{"formula": "barium manganese ruthenium oxide Ba2MnRuO6", "sg": "C2/m, no. 12", "xc": "hybrid DFT (HSE06)", "calculated minimum direct band gap [eV]": 2.02, "mass per unit volume [g/cm^3]": 6.58, "energy relative to competing phases [meV atom⁻¹]": -6}
{"formula": "RuAsTe", "sg": "P2_1/c, no. 14", "xc": "hybrid DFT (HSE06)", "calculated minimum direct band gap [eV]": 1.85, "calculated E_gap with SO coupling [eV]": 1.60}
{"formula": "lithium lanthanum oxide LiLaO2", "sg": "P2_1/c, no. 14", "xc": "hybrid DFT (HSE06)", "calculated minimum direct band gap [eV]": 5.47, "calculated E_gap with SO coupling [eV]": 5.18}
{"formula": "Zn3P2S8", "sg": "P-4n2, no. 118", "experiment": "band gap 3.12 eV (optical)", "xc": "DFT (r2SCAN)", "calculated minimum direct band gap [eV]": 2.72}
{"formula": "ZnGeTeO6", "sg": "P312, no. 149", "xc": "r²SCANh", "calculated minimum direct band gap [eV]": 4.02, "calculated E_gap with SO coupling [eV]": 3.82, "mass per unit volume [g/cm^3]": 6.25, "energy relative to competing phases [meV atom⁻¹]": 9}
{"formula": "spinel Cu2GeO4", "xc": "hybrid DFT (HSE06)", "calculated minimum direct band gap [eV]": 4.00, "mass per unit volume [g/cm^3]": 5.73, "energy relative to competing phases [meV atom⁻¹]": 15}
{"formula": "BiInO4", "sg": "P2/c", "xc": "hybrid DFT (HSE06)", "calculated minimum direct band gap [eV]": 1.18}
{"formula": "rubidium gadolinium copper telluride RbGd2CuTe4", "sg": "Cmcm, no. 63", "xc": "hybrid DFT (HSE06)", "calculated minimum direct band gap [eV]": 1.47, "calculated E_gap with SO coupling [eV]": 1.03}
{"formula": "Mg3SeS2", "sg": "Cc", "xc": "hybrid DFT (HSE06)", "calculated minimum direct band gap [eV]": 4.12, "calculated E_gap with SO coupling [eV]": 4.06}
{"formula": "thallium silver vanadium oxide TlAgV2O6", "sg": "C2/c, no. 15", "xc": "hybrid DFT (HSE06)", "calculated minimum direct band gap [eV]": 3.98, "mass per unit volume [g/cm^3]": 5.19, "energy relative to competing phases [meV atom⁻¹]": -15}
{"formula": "rubidium tin oxide Rb2SnO2", "sg": "P2_12_12_1, no. 19", "xc": "hybrid DFT (HSE06)", "calculated minimum direct band gap [eV]": 3.02}
{"formula": "scandium molybdenum oxide Sc6MoO12", "sg": "R-3, no. 148", "xc": "hybrid DFT (HSE06)", "calculated minimum direct band gap [eV]": 3.93, "calculated E_gap with SO coupling [eV]": 3.79}
{"formula": "strontium calcium germanide SrCaGe", "sg": "Pnma, no. 62", "xc": "hybrid DFT (HSE06)", "calculated minimum direct band gap [eV]": 0.86, "calculated E_gap with SO coupling [eV]": 0.84}
{"formula": "barium yttrium copper telluride BaYCuTe3", "sg": "Cmcm, no. 63", "xc": "hybrid DFT (HSE06)", "calculated minimum direct band gap [eV]": 1.52}
{"formula": "chalcopyrite GaAgS2", "experiment": "band gap 2.73 eV (direct)", "xc": "r²SCAN+rVV10", "calculated minimum direct band gap [eV]": 1.57}
{"formula": "ZnAg2SiTe2Se2", "sg": "C2, no. 5", "xc": "hybrid DFT (HSE06)", "calculated minimum direct band gap [eV]": 1.25, "calculated E_gap with SO coupling [eV]": 1.12}
{"formula": "half-Heusler NiTbSb", "xc": "hybrid DFT (HSE06)", "remark": "4f levels left out", "calculated minimum direct band gap [eV]": 1.55, "calculated E_gap with SO coupling [eV]": 0.45}
{"formula": "α-AlCaBaF7", "xc": "hybrid DFT (HSE06)", "calculated minimum direct band gap [eV]": 9.61}
{"formula": "orthorhombic CrTmO3", "experiment": "band gap 3.29 eV (powder, UV-Vis diffuse reflectance)", "xc": "r²SCAN+U+rVV10", "remark": "4f levels left out", "calculated minimum direct band gap [eV]": 3.08}
{"formula": "GaCu2BSe4", "sg": "I-4, no. 82", "xc": "hybrid DFT (HSE06)", "calculated minimum direct band gap [eV]": 2.12, "calculated E_gap with SO coupling [eV]": 2.06, "mass per unit volume [g/cm^3]": 5.57, "energy relative to competing phases [meV atom⁻¹]": 9}
{"formula": "strontium indium sulfide SrIn2S4", "sg": "Pnma, no. 62", "xc": "hybrid DFT (HSE06)", "calculated minimum direct band gap [eV]": 2.53}
{"formula": "potassium tantalum oxide KTaO3", "sg": "Pm-3m, no. 221", "experiment": "smallest direct gap 4.35 eV (single crystal, spectroscopic ellipsometry)", "xc": "DFT (r2SCAN)", "calculated minimum direct band gap [eV]": 3.26}
{"formula": "lutetium gallium oxide LuGaO3", "sg": "P6_3cm, no. 185", "xc": "hybrid DFT (HSE06)", "calculated minimum direct band gap [eV]": 4.69, "calculated E_gap with SO coupling [eV]": 4.64}
{"formula": "potassium magnesium oxide K6MgO4", "sg": "P6_3mc, no. 186", "xc": "hybrid DFT (HSE06)", "calculated minimum direct band gap [eV]": 3.22}